DFT results

Within PET-OMAD-S (machine-learned potential), monoclinic ordered Ta0.5Nb0.5N (space group P2/m, monoclinic) is found to have a volume of 10 Å3/atom.
orthorhombic SnAg8Se6 (space group Pmn2_1, orthorhombic) was studied in PET-OMAD-S (machine-learned potential), where its volume equals 22 Å3/atom. Experiment gives SnAg8Se6 (Pmn21) a volume of 22.80 Å³/atom (diffraction).
Within GGA-PBE, cubic ZnPd2Li (space group Fm-3m, cubic) is found to have a volume of 14 Å3/atom.
ScZr2Al (space group Fm-3m) was studied in GGA-PBE, where its volume equals 21 Å3/atom.
Within GGA-PBE, trigonal Zn5CdS5Se (space group P3m1, trigonal) (-2% biaxial strain in the (11-20) plane) is found to have a volume of 21 Å3/atom.
Within LDA, L12 FeNi3 (space group Pm-3m, cubic) (+0.5% uniaxial strain along [001]) is found to have a volume of 10 Å3/atom. As measured, unstrained FeNi3 (Pm-3m) has a volume of 11.14 Å³/atom (diffraction).
cubic Ta2LaCaO6 (space group Fm-3m, cubic) was studied in revPBE, where its volume equals 13 Å3/atom.
Within optB88-vdW, monoclinic Ru3TiO8 (space group C2/m, monoclinic) (-3% uniaxial strain along [001]) is found to have a volume of 11 Å3/atom.